First-principles data

r²SCAN run on PdV2O6 (C2/m) (remark: without LO-TO splitting) finished: highest optical phonon frequency at Γ = 990 cm^-1
PBEsol run on SrCaF4 (I41/amd) (remark: without LO-TO splitting) finished: highest optical phonon frequency at Γ = 370 cm^-1
r²SCAN run on CaAl2TiO6 (R3) (remark: without LO-TO splitting) finished: highest optical phonon frequency at Γ = 768 cm^-1
r²SCAN run on KCl₂ (C2/m) (remark: without LO-TO splitting) finished: highest optical phonon frequency at Γ = 384 cm^-1
PBEsol run on CdIn2S4 (I-42m), +4.5% shear strain between [001] and [100] (remark: without LO-TO splitting) finished: highest optical phonon frequency at Γ = 322 cm^-1 [expt.: unstrained CdIn2S4 (spinel, Fd-3m): highest zone-centre phonon 366 cm⁻¹ (300 K, A1g, Raman)]
PBEsol run on Zn₂SnO₄ (Pbam) (remark: without LO-TO splitting) finished: highest optical phonon frequency at Γ = 661 cm^-1 [expt.: Zn2SnO4 (inverse spinel, Fd-3m): highest zone-centre phonon 667 cm⁻¹ (ceramic, 300 K, Raman spectroscopy)]
r²SCAN run on double perovskite Sr₂AlNbO₆, -0.5% (110) biaxial strain (remark: without LO-TO splitting) finished: highest optical phonon frequency at Γ = 857 cm^-1
HSEsol run on Ta₄SnC₂P (P6̄m2) (remark: without LO-TO splitting) finished: highest optical phonon frequency at Γ = 684 cm^-1